Computed values

Compound & Symmetry & System & Method & Average volume per atom [Å³ per atom] & measured \\
\hline
tetragonal strontium disulfide & I4/mmm & - & PBEsol & 25.2 & - \\
trigonal Zr₂Ti₂NbWN₆ & P3m1 & (1,1) superlattice & PET-MAD-S 1.6 (machine-learned potential) & 10.7 & - \\
tetragonal Ti₄CN & I-4m2 & - & MACE-MPA-0 (machine-learned potential) & 13.1 & - \\
orthorhombic ordered Ba₀.₅Sr₀.₅TiO₃ & Pmma & (2,2) superlattice & PBEsol & 12.2 & - \\
SnGeS2Se2 & P3m1 & 1 + 1 superlattice & PBEsol+D3(BJ) & 21.0 & - \\
monoclinic TiMoSSe₂Te & Pm & (2,2) superlattice & r2SCAN+D3(BJ) & 21.8 & - \\
orthorhombic ordered Ba₀.₅Sr₀.₅O₂ & Pmmn & (2,2) superlattice & PBE+D3 & 15.6 & - \\
hexagonal Ta₃CN₂ & P-6m2 & - & LDA & 10.6 & - \\
cubic FeW & Pm-3m & (1,1) superlattice & PET-OMat-S (machine-learned potential) & 13.6 & - \\
YTaO4 & I-4m2 & - & MACE-MPA-0 (machine-learned potential) & 15.2 & YTaO4 (P2/c): volume 12.25 Å³/atom (diffraction) \\
rhombohedral ordered Ta₁.₅Nb₁.₅Sb & R-3 & (2,2) superlattice & PET-OMat-S (machine-learned potential) & 18.8 & - \\
trigonal Mg₆O₄SeS & P-3m1 & (1,1) superlattice & PBEsol & 12.3 & - \\
tetragonal Sr₂TiSnO₆ & P4/mmm & - & rigid-ion Morse (force field) & 12.8 & - \\
ZnCdTe2 & P3m1 & 3 + 3 superlattice & PBE & 32.9 & - \\
zinc oxide & - & - & PBE & 12.4 & volume 11.80 Å³/atom (diffraction) \\
germanium & - & - & LDA & 22.8 & volume 22.63 Å³/atom (298 K, diffraction) \\